crystal	space group	theory	result	experiment
Sr₂YPtO₆	No. 225	DFT-r2SCAN	Curie temperature 100 K; mean field temperature 170 K; Curie Weiss temperature 170 K; magnon bandwidth 142 meV	-
Sc2Fe5C4	Fmmm	DFT-r2SCAN	Curie temperature 306 K	-
EuPdIn₂	No. 63	r²SCAN+U	Curie temperature 25 K; mean field temperature 35 K; Curie Weiss temperature 35 K; magnon bandwidth 5.2 meV	-
MnRu	No. 221	DFT-r2SCAN	Curie temperature 384 K; mean field temperature 524 K; Curie Weiss temperature 524 K; spin wave stiffness 252 meV Å²; exchange stiffness 12 pJ/m	-
TaCoRhGa	No. 216	DFT-r2SCAN	Curie temperature 163 K; mean field temperature 179 K; Curie Weiss temperature 179 K; magnon bandwidth 58 meV; spin wave stiffness 273 meV Å²; exchange stiffness 3.9 pJ/m	-
Ta₄FeNi	No. 124	DFT-r2SCAN	Curie temperature 376 K; spin wave stiffness 1480 meV Å²; exchange stiffness 5.0 pJ/m	-
CrRu₆Ga₅	No. 65	DFT-r2SCAN	Curie temperature 95 K; mean field temperature 116 K; Curie Weiss temperature 116 K; magnon bandwidth 40 meV	-
EuAu₅	No. 191	r²SCAN+U	Curie temperature 23 K; mean field temperature 25 K; Curie Weiss temperature 25 K; magnon bandwidth 2.1 meV	Curie temperature 13 K
TiCoIrSn	F-43m	DFT-r2SCAN	Curie temperature 174 K; mean field temperature 198 K; Curie Weiss temperature 198 K; magnon bandwidth 59 meV; spin wave stiffness 254 meV Å²; exchange stiffness 3.4 pJ/m	-
CrRh₈	No. 139	DFT-r2SCAN	Curie temperature 357 K; mean field temperature 414 K; Curie Weiss temperature 414 K; magnon bandwidth 117 meV	-
1T-LiTiS2	P-3m1	DFT-r2SCAN	Curie temperature 115 K; mean field temperature 275 K; magnon bandwidth 450 meV	-
RbEuF₃	No. 167	r²SCAN+U	Curie temperature 1.1 K; mean field temperature 1.5 K; Curie Weiss temperature 1.5 K; magnon bandwidth 0.21 meV; spin wave stiffness 0.43 meV Å²; exchange stiffness 0.01 pJ/m	-
VBi	Pmma	DFT-r2SCAN	Curie temperature 404 K	-
Eu₄OBr₆	No. 186	r²SCAN+U	Curie temperature 7.0 K; mean field temperature 14 K; Curie Weiss temperature 13 K; magnon bandwidth 1.7 meV; spin wave stiffness 1.8 meV Å²; exchange stiffness 0.07 pJ/m	-
Sc₂As	No. 189	DFT-r2SCAN	Curie temperature 149 K	-
pyrite iridium dioxide	-	DFT-r2SCAN	Curie temperature 112 K; spin wave stiffness 80 meV Å²; exchange stiffness 0.70 pJ/m	-
La₂NiMnO₆ (lanthanum nickel manganite)	No. 225	DFT-r2SCAN	Curie temperature 315 K; mean field temperature 526 K; spin wave stiffness 113 meV Å²; exchange stiffness 2.0 pJ/m	La2NiMnO6 (double perovskite): Curie temperature 275 K
Ti4CrMn5	P4/mmm	DFT-r2SCAN	Curie temperature 1480 K; mean field temperature 2390 K; Curie Weiss temperature -1800 K; magnon bandwidth 710 meV; spin wave stiffness 2210 meV Å²; exchange stiffness 27 pJ/m	-
Sc₆Fe₂Zn	No. 71	DFT-r2SCAN	Curie temperature 440 K	-
Ag3PdF8	R-3m	DFT-r2SCAN	Curie temperature 94 K; spin wave stiffness 417 meV Å²; exchange stiffness 1.0 pJ/m	-
Sr₂PtScO₆	No. 225	DFT-r2SCAN	Curie temperature 32 K; mean field temperature 78 K; Curie Weiss temperature 78 K	-
Lu₂In	No. 194	DFT-r2SCAN	Curie temperature 27 K; mean field temperature 49 K; Curie Weiss temperature 43 K; magnon bandwidth 284 meV	-
Cr₃Nb₆O₁₁	No. 164	DFT-r2SCAN	Curie temperature 121 K; mean field temperature 174 K; Curie Weiss temperature -45 K; magnon bandwidth 33 meV; spin wave stiffness 159 meV Å²; exchange stiffness 1.3 pJ/m	-
MnIBr4	C2/c	DFT-r2SCAN	Curie temperature 143 K; mean field temperature 180 K; Curie Weiss temperature 180 K; magnon bandwidth 36 meV; spin wave stiffness 194 meV Å²; exchange stiffness 1.6 pJ/m	-